Y2IrPd3 in No. 166, 12 GPa / PET-MAD-S 1.6 (machine-learned potential) / atomic volume 17.0 Å³/atom
La2AgAuIn4 in No. 38 / r2SCAN meta-GGA / atomic volume 24.9 Å³/atom
TiPtNiMg in F-43m / r2SCAN meta-GGA / atomic volume 14.5 Å³/atom
CGa4F6O in No. 160, 1 GPa / DFT-LDA / atomic volume 14.6 Å³/atom
La3Mg4Lu in No. 123 / DFT (PBEsol) / atomic volume 28.5 Å³/atom
AlB2-type U2Ti / PET-MAD-S 1.6 (machine-learned potential) / atomic volume 18.5 Å³/atom
Zr5Se4 in No. 87 / optB88-vdW / atomic volume 22.2 Å³/atom
chalcopyrite CuGaS2 in I-42d, -3.6% biaxial strain in the (110) plane / HSE06 hybrid DFT / atomic volume 18.1 Å³/atom [observed: unstrained CuGaS2 (I-42d): volume 18.75 Å³/atom (diffraction)]